DFT results

Crystal & Symmetry & Theory & Calculated band-gap energy [eV] & measured \\
\hline
AgPbCl$_3$ & Cm, no. 8 & HSE06 & 3.87 & - \\
CoTcCl$_6$ & C2/m, no. 12 & HSE06 & 2.97 & - \\
Cs3Pb2Cl4F3 & Imm2 & HSE06 & 4.12 & - \\
KLa5C2Cl10 & P21/c & HSE06 & 2.85 & - \\
RuRh2Pd2 & P-3m1 & HSE06 & 0.00 & - \\
LiPaSb$_2$S$_6$ & R3, no. 146 & HSE06 & 2.32 & - \\
Rb$_2$WI$_6$ & I4/m, no. 87 & HSE06 & 1.05 & - \\
Ca$_2$Ir$_4$GaP$_3$ & P$\bar{4}$m2, no. 115 & r2SCAN & 0.00 & - \\
CrB2 & R-3m & r2SCAN & 0.00 & CrB2 (P6/mmm): band gap = 0 eV (a metal, no gap) \\
Sr$_2$MnNi$_3$Ge$_4$ & P$\bar{4}$m2, no. 115 & r2SCAN & 0.00 & - \\
CaPt$_4$Al$_6$ & P$\bar{6}$m2, no. 187 & r2SCAN & 0.00 & - \\
Rb$_3$VTe$_2$S$_2$ & Fmm2, no. 42 & HSE06 & 1.75 & - \\
LiHC$_2$O$_2$ & P$\bar{1}$, no. 2 & HSE06 & 4.60 & - \\
Ba$_3$Sb$_2$O & Pbam, no. 55 & HSE06 & 0.95 & - \\
BaTe3 & P-421m & HSE06 & 1.50 & - \\
CaPb$_3$Cl$_4$F$_4$ & P4mm, no. 99 & r2SCAN & 4.16 & - \\
Ba$_2$Ge$_2$Se$_5$ & Pnma, no. 62 & HSE06 & 2.01 & - \\
C$_{10}$H$_{10}$Cl$_4$OTi$_2$ & P2$_1$/c, no. 14 & HSE06 & 3.39 & - \\
cation-ordered rock-salt lithium orthoniobate & - & GW (G₀W₀@r2SCAN) & 6.41 & - \\
Ir3PdGe4 & Pm & r2SCAN & 0.00 & - \\
FeGaTeO6 & P-31c & HSE06 & 3.48 & - \\
TaCo$_4$Cu & F$\bar{4}$3m, no. 216 & r2SCAN & 0.00 & - \\
C$_5$H$_{10}$ClNO & P2$_1$2$_1$2$_1$, no. 19 & HSE06 & 5.89 & - \\
C$_6$H$_{11}$Cl$_5$OZr & P$\bar{1}$, no. 2 & r2SCAN+rVV10 & 3.79 & - \\
Cs3KTl2H6 & P-3m1 & HSE06 & 2.06 & - \\
MgTaNbO$_6$ & P$\bar{3}$1c, no. 163 & r2SCAN & 3.77 & - \\
Cu$_3$SiS$_4$ & I$\bar{4}$2m, no. 121 & r2SCAN & 0.00 & - \\
C15H12N2O2 & P21 & HSE06 & 3.53 & - \\
KNaPtP$_2$ & Cmcm, no. 63 & HSE06 & 0.79 & - \\
Rb2NaCu2F7 & I4/mmm & r2SCAN+U & 1.90 & - \\
Rb$_2$MgZr$_2$Se$_6$ & C2/m, no. 12 & HSE06 & 1.89 & - \\
BaSr2NbO5 & Immm & HSE06 & 0.00 & - \\